{"compound": "Sn2ZrO6", "space_group": "P-31m", "method": "DFT-LDA", "volume [Å³ per atom]": 12.0}
{"compound": "NbMoZrN3", "space_group": "P3m1", "method": "vdW-DF3-opt1", "volume [Å³ per atom]": 10.8}
{"compound": "Ca2SrTe3", "space_group": "P-3m1", "method": "r2SCAN meta-GGA", "volume [Å³ per atom]": 34.2}
{"compound": "Ru2YB2", "space_group": "I4/mmm", "method": "HSE06 hybrid DFT", "volume [Å³ per atom]": 14.7}
{"compound": "GaAlN2", "space_group": "Cmmm", "method": "HSE06 hybrid DFT", "volume [Å³ per atom]": 11.3}
{"compound": "Sc2InN3", "space_group": "P-3m1", "system": "at 4 GPa", "method": "mBEEF", "volume [Å³ per atom]": 11.7}
{"compound": "HfCaF6", "space_group": "Fm-3m", "method": "HSE06 hybrid DFT", "volume [Å³ per atom]": 19.3}
{"compound": "In2Pt4CdMgBa2", "space_group": "C222", "method": "SevenNet-0 (machine-learned potential)", "volume [Å³ per atom]": 24.3}
{"compound": "CdSnSeTe", "space_group": "P63mc", "method": "DFT-LDA", "volume [Å³ per atom]": 30.5}
{"compound": "Br3F", "space_group": "Cmc21", "system": "at 2 GPa", "method": "r2SCAN+D4", "volume [Å³ per atom]": 24.4}
{"compound": "HfZr2Co3Zn3In3", "space_group": "Imm2", "system": "+1.5% biaxial strain in the (001) plane", "method": "optB88-vdW", "volume [Å³ per atom]": 16.6}
{"compound": "PdPtLa2P2", "space_group": "P-6m2", "method": "SOGGA", "volume [Å³ per atom]": 20.2}
{"compound": "ScSbSe", "space_group": "P4/nmm", "method": "DFT-LDA", "volume [Å³ per atom]": 22.7}
{"compound": "SiGe", "space_group": "R-3m", "method": "PET-MAD-S 1.6 (machine-learned potential)", "volume [Å³ per atom]": 21.4}
{"compound": "AlSc5YN7", "space_group": "R3m", "system": "-2% [1-100] uniaxial strain", "method": "MACE-MPA-0 (machine-learned potential)", "volume [Å³ per atom]": 11.4}
{"compound": "AgMgCsS2", "space_group": "Cmme", "system": "(010)-plane biaxial strain: +1.5%", "method": "HISS+SOC", "volume [Å³ per atom]": 28.5}
{"compound": "Cd4SSeTe2", "space_group": "I-42m", "method": "PBEsol+D3(BJ)+U", "volume [Å³ per atom]": 29.2}
{"compound": "CsCl-type SrTe", "space_group": "Pm-3m", "method": "PET-MAD-S 1.6 (machine-learned potential)", "volume [Å³ per atom]": 33.8}
{"compound": "Nb2Ba2O7", "space_group": "C2/m", "method": "AM05", "volume [Å³ per atom]": 20.3}
{"compound": "Rh9NbTa2", "space_group": "P-3m1", "method": "r2SCAN meta-GGA", "volume [Å³ per atom]": 14.4}
{"compound": "TiHf3O8", "space_group": "C2/m", "system": "(001)-plane biaxial strain: -2.4%", "method": "r2SCAN meta-GGA", "volume [Å³ per atom]": 11.8}
{"compound": "Zr2GaN", "space_group": "C2/m", "method": "DFT (PBEsol)", "volume [Å³ per atom]": 15.7}
{"compound": "TlAgTe", "space_group": "Pnma", "system": "(001)-plane biaxial strain: -0.8%", "method": "r2SCAN meta-GGA", "volume [Å³ per atom]": 28.4, "lab value": "unstrained TlAgTe (Pnma): volume = 27.44 Å³/atom (diffraction)"}
{"compound": "AlMg", "space_group": "Pmmm", "method": "DFT (PBEsol)", "volume [Å³ per atom]": 18.9}
{"compound": "AlAgPdHf", "space_group": "F-43m", "system": "under 5 GPa pressure", "method": "r2SCAN meta-GGA", "volume [Å³ per atom]": 16.4}
{"compound": "BiLu3O4Br4", "space_group": "I4mm", "method": "HSE06+D3(BJ)", "volume [Å³ per atom]": 19.1}
{"compound": "Nb2KRbO6", "space_group": "R3m", "method": "MACE-MPA-0 (machine-learned potential)", "volume [Å³ per atom]": 14.1}
{"compound": "AlBP2", "space_group": "P-4m2", "method": "DFT-LDA", "volume [Å³ per atom]": 15.5}
{"compound": "Hg4MgSe4Te", "space_group": "Imm2", "method": "r2SCAN+rVV10", "volume [Å³ per atom]": 29.6}
{"compound": "cubic calcium zirconium trioxide", "method": "HSE06 hybrid DFT", "volume [Å³ per atom]": 13.8, "lab value": "volume = 12.99 Å³/atom (diffraction)"}
{"compound": "AgCuGe2N2O2", "space_group": "Pm", "method": "DFT (PBEsol)", "volume [Å³ per atom]": 13.9}
{"compound": "Co4NiTa", "space_group": "F-43m", "method": "EAM (force field)", "volume [Å³ per atom]": 12.2}